Computed values

Crystal; Symmetry; measured; Method; Result
TaLi8O6; P-1; -; r2SCAN and HSE06; "electronic dielectric constant 3.29; ionic contribution to the dielectric constant 9.12; real part of the refractive index 1.81; birefringence 0.043; below-gap reflectance 0.084; electronic polarizability 13.4 Å³ per formula unit"
Ru2Ca4O9; P21/c; -; hybrid DFT (HSE06); "electronic dielectric constant 5.21; real part of the refractive index 2.28; birefringence 0.078; below-gap reflectance 0.153; electronic polarizability 25.6 Å³ per formula unit"
Co2MgBaF8; P-1; -; hybrid DFT (HSE06); "electronic dielectric constant 2.19; real part of the refractive index 1.48; birefringence 0.061; below-gap reflectance 0.037; electronic polarizability 11.5 Å³ per formula unit"
HfInCuSeS2; Cmcm; -; hybrid DFT (HSE06); "electronic dielectric constant 9.24; real part of the refractive index 3.04; birefringence 0.195; below-gap reflectance 0.255; electronic polarizability 23.3 Å³ per formula unit"
ZnKSb; P-6m2; -; r2SCAN and r2SCAN+rVV10; "electronic dielectric constant 9.21; ionic contribution to the dielectric constant 3.01; real part of the refractive index 3.04; birefringence 1.375; below-gap reflectance 0.254; electronic polarizability 16.1 Å³ per formula unit"
Li2Fe(SO4)2; P21/c; -; r2SCAN+U and HSE06; "electronic dielectric constant 2.45; ionic contribution to the dielectric constant 3.32; real part of the refractive index 1.57; birefringence 0.016; below-gap reflectance 0.049; electronic polarizability 11.9 Å³ per formula unit"
cristobalite-type GeO2; P41212; "GeO2 (P42/mnm): electronic permittivity = 4.4 (along c); GeO2 (hexagonal, P3121): size of the birefringence = 0.04; GeO2 (quartz, P3121): refractive index = 1.735"; hybrid DFT (HSE06); "electronic dielectric constant 2.67; real part of the refractive index 1.64; birefringence 0.002; below-gap reflectance 0.058; electronic polarizability 3.77 Å³ per formula unit"
PdN2O6; P21/c; -; hybrid DFT (HSE06); "electronic dielectric constant 3.26; real part of the refractive index 1.81; birefringence 0.196; below-gap reflectance 0.082; electronic polarizability 10.8 Å³ per formula unit"
Gd2ZnTiO6; P21/c; -; r2SCAN and HSE06; "electronic dielectric constant 4.61; ionic contribution to the dielectric constant 26.7; real part of the refractive index 2.15; birefringence 0.042; below-gap reflectance 0.133; electronic polarizability 15.2 Å³ per formula unit"
SrGeO4H2; I-42d; -; hybrid DFT (HSE06); "electronic dielectric constant 2.84; real part of the refractive index 1.69; birefringence 0.040; below-gap reflectance 0.065; electronic polarizability 8.19 Å³ per formula unit"
Ti2ThO6; C2/c; -; hybrid DFT (HSE06); "electronic dielectric constant 4.81; real part of the refractive index 2.19; birefringence 0.191; below-gap reflectance 0.140; electronic polarizability 14.6 Å³ per formula unit"
TbNiSO7H3; P212121; -; r2SCAN+U and HSE06; "electronic dielectric constant 2.80; ionic contribution to the dielectric constant 4.65; real part of the refractive index 1.67; birefringence 0.031; below-gap reflectance 0.063; electronic polarizability 12.0 Å³ per formula unit"